Compound, Space group, System, experiment, Functional, Remark, Result
Sn2BaTl2Te4, C2/m, -, -, r2SCAN meta-GGA, doubtful, ε_∞ (isotropic average) 12.24; directionally averaged long-wavelength refractive index 3.499
enargite-type copper(I) tetrathiophosphate, -, biaxially strained by -0.8% in the (001) plane, -, r2SCAN+D4, -, ε_∞ (isotropic average) 8.668; directionally averaged long-wavelength refractive index 2.944
Al2Li2S3Se, C2, -, -, r2SCAN meta-GGA, -, ε_∞ (isotropic average) 4.149; directionally averaged long-wavelength refractive index 2.037
Sr2LiNa3O4, Cm, -, -, r2SCAN+D3(BJ)-ATM, -, ε_∞ (isotropic average) 3.111; directionally averaged long-wavelength refractive index 1.764
Zn4SSe2Te, P-4m2, -, -, DFT (PBEsol), doubtful, ε_∞ (isotropic average) 7.635; mean phonon thermal conductivity κ_ph at a temperature of 300 K 10.65 W/(m K); lattice thermal conductivity perpendicular to the c axis at 300 K 11.81 W/(m K); c-axis component of the lattice thermal conductivity tensor at 300 K 8.345 W/(m K); directionally averaged lattice thermal conductivity at 300 K without isotope scattering 11.05 W/(m K); directionally averaged long-wavelength refractive index 2.763
RbLiI2, Immm, -, -, AK13, -, ε_∞ (isotropic average) 2.553; directionally averaged long-wavelength refractive index 1.598
SrSnV2O8, P-3m1, -, -, LDA+U, -, ε_∞ (isotropic average) 3.674; directionally averaged long-wavelength refractive index 1.917; birefringence (n_e − n_o) -0.062
ZrCdAg2O4, I-4, -, -, AK13, -, ε_∞ (isotropic average) 3.852; directionally averaged long-wavelength refractive index 1.963
Pb5SrTe6, C2/m, biaxially strained by +4.5% in the (010) plane, -, DFT (PBEsol), doubtful, ε_∞ (isotropic average) 20.00; directionally averaged long-wavelength refractive index 4.472
CaK2I2Br2, Cm, -, -, r2SCAN meta-GGA, -, ε_∞ (isotropic average) 2.961; directionally averaged long-wavelength refractive index 1.721
NaRb2AsBr2Cl4, I4/mmm, -, -, DFT-LDA, -, ε_∞ (isotropic average) 3.482; directionally averaged long-wavelength refractive index 1.866; birefringence (n_e − n_o) 0.092
LiSb3O4I2, Amm2, -, -, AK13, -, ε_∞ (isotropic average) 6.108; directionally averaged long-wavelength refractive index 2.471
ZnMgPoTe, Cc, -, -, DFT (PBEsol), doubtful, ε_∞ (isotropic average) 8.286; directionally averaged long-wavelength refractive index 2.879
Zn2Ge2P3Sb, C2, -, -, DFT (PBEsol), doubtful, ε_∞ (isotropic average) 15.07; directionally averaged long-wavelength refractive index 3.881
Al3BP4, Amm2, -, -, DFT (PBEsol), doubtful, ε_∞ (isotropic average) 9.435; directionally averaged long-wavelength refractive index 3.072
α-cristobalite SiO2, P41212, -, "electronic permittivity = 2.21 (in the basal plane), refractive index = 1.49 (cristobalite, at 589 nm, single listed index), size of the birefringence = 0.003 (β-cristobalite (low), at 589 nm)", r2SCAN+D3(BJ), -, ε_∞ (isotropic average) 2.263; directionally averaged long-wavelength refractive index 1.504; birefringence (n_e − n_o) -0.006
Na2H2ClF3, Pm, -, -, r2SCAN meta-GGA, -, ε_∞ (isotropic average) 1.918; directionally averaged long-wavelength refractive index 1.385
CsInSe2, C2/c, -, -, DFT (PBEsol), -, ε_∞ (isotropic average) 4.718; directionally averaged long-wavelength refractive index 2.172
AuCsH3, I4/mmm, -, -, DFT (PBEsol), -, ε_∞ (isotropic average) 4.976; directionally averaged long-wavelength refractive index 2.231; birefringence (n_e − n_o) -0.149
CdBeSSe, Pmn21, "+2.4% biaxial strain in the (001) plane, other dimensions held", -, r2SCAN+D4, -, ε_∞ (isotropic average) 5.608; directionally averaged long-wavelength refractive index 2.368
Na2GeN2, I4/mmm, -, -, GAM, doubtful, ε_∞ (isotropic average) 3.845; directionally averaged long-wavelength refractive index 1.961
AlRbTe2, C2/c, -, -, r2SCAN+D3(BJ), -, ε_∞ (isotropic average) 4.625; directionally averaged long-wavelength refractive index 2.151
hexagonal lutetium sesquioxide, -, -, "Lu2O3 (Ia-3): electronic permittivity = 4, refractive index = 1.93 (ceramic, at 532 nm)", r2SCAN meta-GGA, -, ε_∞ (isotropic average) 4.227; directionally averaged long-wavelength refractive index 2.056; birefringence (n_e − n_o) -0.046
AlIn3P2Sb2, Cmm2, -, -, AK13, doubtful, ε_∞ (isotropic average) 9.823; directionally averaged long-wavelength refractive index 3.134
PbGaIO6, P312, biaxially strained by +0.5% in the (0001) plane, -, DFT-LDA, -, ε_∞ (isotropic average) 4.584; directionally averaged long-wavelength refractive index 2.141
InBi2AsTa4O16, P1, -, -, N12, -, ε_∞ (isotropic average) 5.567; directionally averaged long-wavelength refractive index 2.360
KAgB2O4, Cm, -, -, DFT (PBEsol), -, ε_∞ (isotropic average) 2.686; directionally averaged long-wavelength refractive index 1.639
B4AsP3, P-43m, -, -, DFT (PBEsol), doubtful, ε_∞ (isotropic average) 9.541; directionally averaged long-wavelength refractive index 3.089
Mg2SiO4, Cmc21, "+2.4% biaxial strain in the (001) plane, other dimensions held", "unstrained Mg2SiO4 (orthorhombic, Pnma): refractive index = 1.65 (at 589 nm)", r2SCAN+D3(BJ), -, ε_∞ (isotropic average) 3.118; directionally averaged long-wavelength refractive index 1.766
Cs2Na3LiF6, C2, -, -, r2SCAN+D3(BJ)-ATM, -, ε_∞ (isotropic average) 2.126; directionally averaged long-wavelength refractive index 1.458
PNO, P32, -, -, r2SCAN+D3(BJ), -, ε_∞ (isotropic average) 3.268; directionally averaged long-wavelength refractive index 1.808; birefringence (n_e − n_o) 0.030
Al5C3N, P63mc, -, -, AK13, -, ε_∞ (isotropic average) 6.338; directionally averaged long-wavelength refractive index 2.518